## interstitial B at the coincidence interface of Al-terminated θ-CuAl2(001) with two sheets of graphene, most stable site, one solute atom per 1.08 nm², matched at 3:20 surface cells, rotated by 15°, graphene strained by 3.5% and -0.4%
r2SCAN+rVV10 results
remark: an idealized interface, with no sites tried inside the graphene
distance from the B solute to the nearest Al atom: 2.08 Å
distance from the B solute to the nearest Cu atom: 2.24 Å
volume of the Voronoi polyhedron around the B solute: 12.5 Å3

## the gas-phase reaction TiBr4 + HF → TiFBr3 + HBr
PBE0-D3(BJ) results
remark: not checked against measurements
reaction enthalpy at 298 K: -16.0 kJ/mol
reaction entropy at 298 K and 1 bar: 19 J/(mol K)

## t-ZrO2:Ca (P42/nmc) with 3.12% Ca on the cation sublattice and 1.56% charge-compensating V_O on the O sublattice, clamped to the polar phase's (111) plane at +1% biaxial strain, in its own lowest orientation, one quasi-random Zr31CaO63 cell
r2SCAN+rVV10 results
mean net Bader charge of Ca: 1.58 e
mean net Bader charge of Zr: 2.69 e
mean net Bader charge of O: -1.35 e

## milotaite (PdSbSe)
r2SCAN results
lattice parameter a: 6.390 Å
lab value: a = 6.318 Å (diffraction)

## AlSc (Pm-3m), interstitial fluorine, most stable site, F next to 2 Al and 4 Sc, F taken from HF with release of H2
PBEsol on rescaled r2SCAN geometries results
remark: not checked against measurements
energy of solution ΔE_sol (ZPE not included): -0.12 eV
solution energy E_sol with r²SCAN ZPE: -0.20 eV

## gas-phase dissociation CrCp2⁺ → CrCp + Cp⁺
ωB97M-V//ωB97X-D3(BJ) results
remark: not checked against measurements
0 K dissociation energy: 6.71 eV

## Ga-Zn-O in the amorphous phase (Ga:Zn at. ratio 5:1), O atom (bonded to 3 Ga; 2.69 Å from the defect) at an O vacancy holding one H (charge +1; as H on metal; the missing O was bonded to 2 Ga and 2 Zn; nearest metals Ga at 1.9 Å, Zn at 2.0 Å, Zn at 2.3 Å, Ga at 2.4 Å and Ga at 3.2 Å)
LAK on r2SCAN geometries results
remark: such values missed their lab check; a learned potential made the glass
NQCC C_Q for ¹⁷O: 5.97 MHz

## ZnInGaO4 (R3m), Mg on Zn's site, with the pure elements as reservoirs
rev-vdW-DF2 with HSE06 band edges results
remark: not checked against measurements
defect formation energy at mid-gap: -2.65 eV
ground-state defect charge for EF − EV = Eg/2: 0.00 e

## AlClI(a) → AlI(a) + Cl(a) on CoAl(110)-Al/Co
harmonic transition-state theory on rev-vdW-DF2 results
remark: this method missed its lab check on barriers; the barrier may be far too high, as the path may not begin at the reactant's lowest pose
log10 of the site-normalized backward rate constant in s⁻¹ at unit coverages, 300 °C: 8.5

## a-Ta2O5 (4.7 OH/nm²), reaction [C2H5O]* + Ru(EtCp)2 → EtCp* + [C2H5O]Ru(EtCp) (Ru(EtCp)2 = bis(ethylcyclopentadienyl)ruthenium) at a full inhibitor layer of ethanol (bound by EtOH + OH* → C2H5O* + H2O; 4.7 per nm²), 1.27 nm² cell
rev-vdW-DF2//r2SCAN+rVV10 results
remark: not checked against measurements; one patch of a glass that a learned potential made; the separated products may be too high; the slab has a lower form
ΔE_rxn (separated reactants → separated products): 2.54 eV

## BN monolayer on a polar CuBiP2Se6 monolayer, √7×√7 on 1×1 cells, rotated by 19°, the polar layer strained to fit, as the polar layer's dipole switches from away from BN to toward it
rev-vdW-DF2 results
remark: not checked against measurements
(E_final − E_initial)/A: -0.69 meV/Å²
Δ[φ(vacuum above) − φ(vacuum below)]: 0.606 V
change in valence band offset (BN VBM minus polar-layer VBM): -0.281 eV
change in conduction band offset (BN CBM minus polar-layer CBM): -0.359 eV
atom-averaged electrostatic potential shift, BN minus polar layer: 0.312 V

## reaction Ti(N(CH3)2)3(Cp)* → Ti(N(CH3)2)2(Cp)* + N(CH3)2* on Si-terminated C54-TiSi2(111)
rev-vdW-DF2 results
TS Ti···N distance (bond cleavage): 3.38 Å
imaginary frequency of the transition state (magnitude, rigid slab): 39 cm^-1
net Bader charge of the adsorbate at the transition state: -0.22 e
change in forward activation energy on including zero-point energy: -0.03 eV

## amorphous oxide with a metal composition of In:Ga:Zn = 10:1:1, In atom (bonded to 5 O; to 6 O without the defect; 2.30 Å from the defect) at an O vacancy (charge 0; the missing O was bonded to 4 In; nearest metals In at 1.9 Å, In at 2.1 Å, In at 2.3 Å, In at 2.3 Å and In at 3.4 Å)
r2SCAN results
remark: such values missed their lab check, which had only other elements; a learned potential made the glass
¹¹⁵In quadrupolar coupling constant C_Q: 280 MHz
quadrupolar asymmetry: 0.73

## wurtzite-type AlN with indium substituted on 16.7% of the cation sites, stress-free, one quasi-random Al40In8N48 cell
LDA results
remark: the same calculation in r2SCAN+rVV10 missed its lab check
in-plane optical dielectric constant (perpendicular to c): 4.87
electronic dielectric constant along [0001]: 5.10

## In-Zn-O in the amorphous phase (In:Zn at. ratio 1:1), In atom (neighbours O at 2.12, 2.12, 2.12, 2.18, 2.28 and 2.62 Å; nearest metal Zn at 3.24 Å), defect-free, quenched sample 3
LAK ΔSCF on r2SCAN geometries results
remark: not checked against measurements; a learned potential made the glass
EB(In 3d) − ⟨EB(In 3d, defect-free film)⟩: 0.39 eV

## subsurface H interstitial at the Al-terminated Al3Ti(110) surface, 1.4 H atoms/nm², most stable site 2.15 to 4.3 Å deep
RPBE on rescaled rev-vdW-DF2 geometries results
remark: the same calculation in rev-vdW-DF2 missed its lab check on pure metals
incorporation energy of H with μ_H = ½ E(H2) (gas-phase molecule, negative if exothermic): 0.25 eV
energy relative to the adsorbed state H*: 0.25 eV

## H-substituted O site in an a-Al2O3 stack with Mo(110) electrodes on both sides and 6.2 more O per square nanometre, 9.1 Å from the electrode's outer plane at interface 1, in the amorphous Al2O3, at a site bonded to 3 Al, 8.9×10¹³ per cm²
LAK results
remark: one site in one model; includes a wider rearrangement of the stack; a lone defect's would differ; not checked against measurements
defect formation energy at the electrode Fermi level, referenced to H2 and O2 molecules: 6.24 eV

## amorphous SiO2 dried to 1.4 free OH per nm², with strained Si atoms exposed, reaction MoO2Cl2 → MoO2Cl2* (in which the surface's O-Si bond parts) at a full inhibitor layer of aniline (bound by aniline → C6H6N* + H*; 1.4 per nm²), 1.45 nm² cell
r2SCAN+rVV10 results
remark: one patch of a glass that a learned potential made; the slab has a lower form
partial charge of the reacting Si atom at the transition state from Bader analysis: 3.32 e
partial charge of the reacting Mo atom at the transition state from Bader analysis: 2.56 e

## solid Sn(PMe3)2Cl4, molecular crystal, space group P21/c, 2 formula units per primitive cell
rev-vdW-DF2 results
density: 1.865 g cm⁻³
unique-axis cell parameter: 8.476 Å
wavenumber of the softest optical mode at Γ: 34 cm^-1

## Mn at the Σ7 (21-30)[0001] symmetric tilt grain boundary in hcp Ru, one solute atom per 0.61 nm²
r2SCAN results
remark: not checked against measurements; the host has moments that may be an artifact
free surface segregation energy E_seg (bulk Ru substitutional reference, most stable site on either fracture surface, exothermic negative): -1.18 eV

## bare W(110), Mo atom (in F4Mo; bonded to 4 F, and to W of the surface) of reacted MoF6 (split into F4Mo (on W) and 2 × F (on W)), coverage 0.88 per nm²
r2SCAN+rVV10 results
remark: other products may be lower
shortest Mo–F bond: 1.88 Å
longest Mo-F bond distance: 2.05 Å
adsorbate–surface Mo–W bond length: 2.49 Å
height above the topmost non-hydrogen atom of the adsorbate-free surface: 2.1 Å

## Pt/1H-MoSe2 free-standing monolayer with a four-Se vacancy cluster made of two adjacent empty columns (one Pt atom)
RPBE on r2SCAN+rVV10 geometries results
remark: the same calculation in r2SCAN+rVV10 missed its lab check
Eb at the lowest-energy site, relative to the free atom (positive = bound): 4.34 eV
relative energy of the permeation transition state (reference: isolated atom): -4.06 eV
energy of the lowest-energy site referenced to the adatom on the pristine sheet: -2.30 eV
saddle-point energy for permeation through the sheet, relative to an adatom on the pristine sheet: -2.02 eV

## the gas-phase ion-pair formation e⁻ + Fe(CO)3(NMe3) → Fe(CO)2(NMe3)⁻ + CO⁺ + e⁻
PBE0-D3(BJ)//ωB97X-D3(BJ) results
remark: not checked against measurements; a ground state's spin is unsure
thermochemical threshold at 0 K: 15.37 eV

## bare TiN(100), surface Ti atom (bonded to 5 N, and to C of the adsorbate; level with the adsorbate-free surface's top heavy atom; one of 2 alike) beside intact adsorbed hexafluorobutadiene, coverage 0.86 per nm²
PBEsol ΔSCF on r2SCAN+rVV10 geometries results
remark: its lab check passed, but had no case like this; partly dissociated, with a bond stretched by over 18%; at best metastable, as a reacted form is lower
ΔEB(Ti 2p3/2) relative to the substrate line: 0.10 eV